{"formula": "indium orthotantalate", "sg": "Cmmm, no. 65", "case": "under biaxial strain of +4.5% in the (001) plane, other dimensions fixed", "xc": "HSE06", "calculated bandgap energy [eV]": 3.76}
{"formula": "ScZrW4", "sg": "F-43m", "case": "-2.25% biaxial strain in the (111) plane", "xc": "HSE06", "calculated bandgap energy [eV]": 0.00}
{"formula": "NbPt5", "sg": "P2/m, no. 10", "xc": "r2SCAN", "calculated bandgap energy [eV]": 0.00}
{"formula": "Ir6Zn3ZrAl2", "sg": "Immm, no. 71", "case": "(100) biaxial strain, ε = -1.5%", "xc": "HSE06", "calculated bandgap energy [eV]": 0.00}
{"formula": "Ga4BP5", "sg": "I-4m2, no. 119", "xc": "CAM-B3LYP", "calculated bandgap energy [eV]": 4.16}
{"formula": "In2SnPb", "sg": "I-4m2, no. 119", "case": "+1% [010] uniaxial strain", "xc": "LDA", "calculated bandgap energy [eV]": 0.00}
{"formula": "germanium(II) selenide", "sg": "P3m1, no. 156", "case": "using the GeS cell parameters", "experimental value": "unstrained GeSe (orthorhombic, Pnma): band gap = 1.16 eV", "xc": "rev-vdW-DF2", "calculated bandgap energy [eV]": 0.00}
{"formula": "TaNb2Mo5", "sg": "I4/mmm, no. 139", "case": "(001) biaxial strain, ε = -1.5%", "xc": "HSE12+SOC", "calculated bandgap energy [eV]": 0.00}
{"formula": "PNO", "sg": "Cc", "case": "+3% biaxial strain in the (001) plane, other dimensions held", "xc": "HSE06", "calculated bandgap energy [eV]": 6.59}
{"formula": "CaSr4", "sg": "R-3m, no. 166", "case": "using the BaSr4 cell parameters", "xc": "HSE06", "calculated bandgap energy [eV]": 0.00}
{"formula": "CaTlO6Cl", "sg": "P312", "xc": "HSE06", "calculated bandgap energy [eV]": 2.53}
{"formula": "Ba2ScSnO6", "sg": "Fm-3m, no. 225", "xc": "HISS", "calculated bandgap energy [eV]": 0.00}
{"formula": "Ti2CN", "sg": "Pmmn", "xc": "HISS", "calculated bandgap energy [eV]": 0.00}
{"formula": "Ba3Sb2O8", "sg": "R-3m", "case": "-2.4% biaxial strain in the (0001) plane", "xc": "HSE06", "calculated bandgap energy [eV]": 4.81}
{"formula": "TaSnS2Se2", "sg": "P3m1, no. 156", "xc": "TASK", "calculated bandgap energy [eV]": 0.00}
{"formula": "CuNbO3", "sg": "C2/m, no. 12", "experimental value": "band gap = 2.0 eV (approximate value)", "xc": "PBEsol", "calculated bandgap energy [eV]": 1.10}
{"formula": "Rb2ZnCl4", "sg": "I4/mmm", "xc": "DD-r2SCANH", "calculated bandgap energy [eV]": 6.88}
{"formula": "Sc5Al2N7", "sg": "R-3m", "case": "+1.5% biaxial strain in the (0001) plane, other dimensions held", "xc": "HISS", "calculated bandgap energy [eV]": 1.91}
{"formula": "InGa5PAs5", "sg": "Pmm2, no. 25", "xc": "HSE06", "calculated bandgap energy [eV]": 1.23}
{"formula": "Lu2S2BrI", "sg": "Pmm2, no. 25", "xc": "SG4", "calculated bandgap energy [eV]": 2.51}
{"formula": "BaSrBiTaO6", "sg": "Cm, no. 8", "xc": "GW (G₀W₀@HSE06)", "calculated bandgap energy [eV]": 3.78}
{"formula": "BaSbBiO6", "sg": "P312, no. 149", "xc": "HSE06", "calculated bandgap energy [eV]": 3.48}
{"formula": "Ruddlesden–Popper caesium tetrachlorocadmate", "sg": "I4/mmm, no. 139", "experimental value": "Cs2CdCl4 (Ruddlesden-Popper n=1, I4/mmm): optical gap = 4.91 eV (nanostructure, 11 nm, diffuse reflectance UV-vis)", "xc": "MN12-SX", "calculated bandgap energy [eV]": 4.51}
{"formula": "MgPtAgIn", "sg": "F-43m, no. 216", "xc": "LDA", "calculated bandgap energy [eV]": 0.00}
{"formula": "Sr5AsP7", "sg": "Cm", "xc": "AK13", "calculated bandgap energy [eV]": 1.94}
{"formula": "HfAu5", "sg": "P-62m, no. 189", "xc": "PBEsol", "calculated bandgap energy [eV]": 0.00}
{"formula": "SnHfSiGeO7", "sg": "P1, no. 1", "case": "uniaxial [001] strain of -3.6%, laterally clamped", "xc": "sX-LDA", "calculated bandgap energy [eV]": 3.75}
{"formula": "NiCuAl2", "sg": "Cm, no. 8", "xc": "WC", "calculated bandgap energy [eV]": 0.00}
{"formula": "Ga7P3As2Sb2", "sg": "R3m, no. 160", "xc": "r2SCAN", "calculated bandgap energy [eV]": 0.00}
{"formula": "RuAl2", "sg": "Fddd, no. 70", "case": "-0.75% [010] uniaxial strain", "experimental value": "unstrained RuAl2 (Fddd): band gap = 0.3 eV (polycrystal, 95% dense, Arrhenius fit of resistivity above 500 K)", "xc": "evGW0@r2SCAN", "calculated bandgap energy [eV]": 1.07}
{"formula": "CaAl2Te4", "sg": "P4/nbm, no. 125", "case": "under biaxial strain of +1% in the (001) plane, other dimensions fixed", "xc": "ωB97X", "calculated bandgap energy [eV]": 6.13}
{"formula": "Sr3Ca3SiS8", "sg": "R-3m, no. 166", "xc": "LDA", "calculated bandgap energy [eV]": 1.04}